Computed values

PBE gives marcasite-type iron diphosphide (Pnnm, No. 58) a calculated minimum direct energy gap of 0.647 eV.
HSE06@PBE gives GeSi3 (R3m) a calculated minimum direct energy gap of 1.657 eV.
HSE06@PBE gives MgZnGe2O6 (R3, No. 146) a calculated minimum direct energy gap of 4.977 eV.
HSE06@PBE gives Ag2PbGeS4 (Ama2, No. 40) a calculated minimum direct energy gap of 2.399 eV. When it is measured, the band gap is 1.82 eV (absorption onset).